When B2O3 (P3121) is measured, the volume is 9.05 Å³/atom (diffraction). With DFT (r2SCAN), we obtain for B2O3 (Pbcn) a V/N of 7.5 Å^3/atom. Calculations on SnGeTeS (R3m) with HSE06+D3 yield a magnetization M of 0.00 μB per atom.